With MACE-MPA-0 (machine-learned potential), we obtain for Ba2SmPaO6 (space group Fm-3m) a heat of formation of -3.44 eV/atom.

With DFT-PBEsol, we obtain for rutile VO2 (+1% (001) biaxial strain, out-of-plane dimension fixed) (remark: doubtful) a density of states within about 0.2 eV of the Fermi energy of 0.802 states/eV per atom, an E_strain of 2.942 meV/atom and a ⟨σ_∥⟩ (tension positive) of 5.474 GPa.

Calculations on Ba2AgSb (space group Fm-3m) (+3% biaxial strain in the (001) plane) with optB88-vdW yield a lowest optical-branch frequency at the BZ center (negative for an imaginary mode) of 57.12 cm^-1.

Calculations on Hf2ZrS6 (space group P-3m1, trigonal) (+0.75% strain applied along the [1-100] axis) with DFT-PBE yield a theoretical band gap E_g of 0.77 eV.

Calculations on a nanosheet of HfSe2 with HSEsol yield a theoretical band gap E_g of 1.33 eV.

With DFT-r2SCAN, we obtain for TaSbO5 (space group I4mm, tetragonal) a theoretical lowest direct band-gap energy E_dir of 2.449 eV.

Calculations on La2CoAlO6 (space group P4/mmm, tetragonal) (under biaxial strain of -1% in the (100) plane) with DFT-PBE (remark: doubtful: the k-mesh, or the interpolation on it, may be too coarse) yield a spin polarization near the Fermi level of -24.34 % and a maximum atom-resolved spin moment of 0.186 μB.

Calculations on HfO2 (space group P42/nmc) (+1.6% uniaxial strain along [100], other dimensions held) with DFT-r2SCAN yield a lowest optical-branch frequency at the BZ center (negative for an imaginary mode) of -62.32 cm^-1, an average electronic part of the relative permittivity of 4.729 and a directionally averaged long-wavelength refractive index of 2.175. When unstrained HfO2 (phase not stated) is measured, the electronic permittivity is 4 (from refractive index squared) and the refractive index is 1.95 (infrared).

With optB88-vdW, we obtain for a nanosheet of ScSbSeTe2 (remark: doubtful) a conduction band minimum below the vacuum level of 4.72 eV.

Calculations on ZrSnO4 (space group C2, monoclinic) (under biaxial strain of +1% in the (001) plane) with DFT-PBEsol yield a theoretical lowest direct band-gap energy E_dir of 2.640 eV.

Calculations on AgCrS2 (space group R3m) (spins alternating (0001) planes) with DFT-PBE yield a maximum atom-resolved spin moment of 3.129 μB. In the lab, AgCrS2 (R3m) shows an ordered moment of 2.66 μB (for Cr, at 1.5 K, by neutron diffraction, on a powder).

With DFT-r2SCAN, we obtain for wurtzite CdTe a lowest optical-branch frequency at the BZ center (negative for an imaginary mode) of 29.55 cm^-1.

Calculations on Ag3Y2In3 (space group P-6m2) with DFT (LDA) (remark: doubtful: it includes the strain energy of another functional's geometry) yield a heat of formation of -0.08 eV/atom.

Calculations on SnGeS2 (space group P4/mmm, tetragonal) with LAK (remark: doubtful: it includes the strain energy of another functional's geometry) yield a heat of formation of -0.12 eV/atom.

Calculations on Mn3CoPdNi (space group P4mm, tetragonal) with DFT-PBEsol yield a net magnetization of 2.26 μ_B/atom.

Calculations on Zr2NbN3 (space group P-3m1) with DFT-PBEsol yield a heat of formation of -1.72 eV/atom.

Calculations on NaVO2S (space group P4/mmm, tetragonal) (cell parameters taken from NaTaO2S) with DFT-r2SCAN yield a theoretical band gap E_g of 0.00 eV.

With GFN1-xTB (tight binding), we obtain for B3N2P (space group Cm) a mean atomic volume of 7.8 Å³ per atom.

Calculations on Cr3Si (space group Fm-3m) with DFT-PBEsol yield a mean atomic volume of 11.2 Å³ per atom. Experimentally, Cr3Si (Pm-3n) has a volume of 11.81 Å³/atom (diffraction).

With GFN1-xTB (tight binding), we obtain for CoPtNi2Si4 (space group P21/m, monoclinic) (remark: doubtful: it relaxed to a cell whose proportions differ from the given one's by over 8%) a Hill shear modulus of 43.12 GPa, a modulus of elasticity (Hill average) of 115.8 GPa, a Voigt-Reuss-Hill Poisson ratio ν_VRH of 0.343, a longitudinal sound velocity v_l (polycrystalline) of 5.013 km/s, a transverse elastic wave velocity in the polycrystal of 2.449 km/s and a Debye temperature from elastic constants of 340.1 K.

Calculations on sulvanite (Cu3VS4) with WC (remark: without LO-TO splitting) yield a highest phonon wavenumber at q = 0 (without LO–TO splitting) of 447 cm^-1.

With HSE06@PBE, we obtain for GaAlAsSb (space group P3m1, trigonal) a theoretical band gap E_g of 0.98 eV.

Calculations on Ba2ZrTiO6 (space group P4/mmm) (-3% biaxial strain in the (110) plane) with DFT-PBE yield a theoretical lowest direct band-gap energy E_dir of 2.387 eV.

Calculations on Nb3Mo3Co7 (space group R3m, rhombohedral) with DFT (LDA) yield a density of states within about 0.4 eV of the Fermi energy of 1.166 states/eV per atom.

With DFT-PBEsol, we obtain for Hf3WO8 (space group P-4m2, tetragonal) a mean atomic volume of 10.5 Å³ per atom.

With MACE-MPA-0 (machine-learned potential), we obtain for Cd3ZnS4 (space group Cm) (+2.4% uniaxial strain along [100], other dimensions held) an E_strain of 3.625 meV/atom and a uniaxial normal stress (compression negative) of 1.948 GPa.

With DFT-PBE, we obtain for Pd2NCl (space group P42, tetragonal) a mean atomic volume of 19.8 Å³ per atom.

Calculations on Ge3Si3N8 (space group P-6) (-1.5% biaxial strain in the (0001) plane) with PET-OMAD-S (machine-learned potential) yield a mean atomic volume of 11.1 Å³ per atom.

With PET-OMat-S+D3(BJ) (machine-learned potential), we obtain for In8Te2Se3S3 (space group P3m1, trigonal) (remark: without LO-TO splitting) a highest phonon wavenumber at q = 0 (without LO–TO splitting) of 253 cm^-1.

Calculations on Cs2Fe2Cl3I3 (space group Cm, monoclinic) with LAK yield a net magnetization of 0.80 μ_B/atom.

With DFT (LDA), we obtain for CrNb3C2N2 (space group P-6m2, hexagonal) (remark: not the ground state; doubtful: it includes the strain energy of another functional's geometry) a heat of formation of -0.72 eV/atom.

With DFT-PBEsol, we obtain for SiGe (space group Pmna) (+3% shear strain between [100] and [010]) a theoretical lowest direct band-gap energy E_dir of 0.426 eV.